DFT results

- lithium bismuth oxide LiBiO2 [P4mm, tetragonal]: r²SCAN conduction-band effective mass 0.50 m_0
- lead oxide PbO, 2D form, uniaxial strain ε_yy = +1.2%, y in-plane and ⊥ shortest lattice vector: GLLB-SC conduction-band effective mass 0.45 m_0
- Si [C2/m, monoclinic], +3.6% strain along the [100] axis, no transverse cell relaxation: optB88-vdW (remark: doubtful) conduction-band effective mass 0.27 m_0 [lab value: unstrained Si (Fd-3m): electron mass = 0.26 mₑ (a conductivity mass)]
- ordered ZnS0.8Se0.2 [R3m, rhombohedral]: LDA conduction-band effective mass 0.17 m_0
- ordered InP0.8As0.2 [I-4m2, tetragonal]: WC conduction-band effective mass 0.03 m_0
- GeSi2O6 [C2, monoclinic]: PBEsol conduction-band effective mass 0.52 m_0
- potassium scandium titanium oxide KScTi2O6 [P4/mmm, tetragonal]: r²SCAN (remark: doubtful) conduction-band effective mass 0.62 m_0
- PbCdS2 [P3m1], at 4 GPa: r²SCAN conduction-band effective mass 0.40 m_0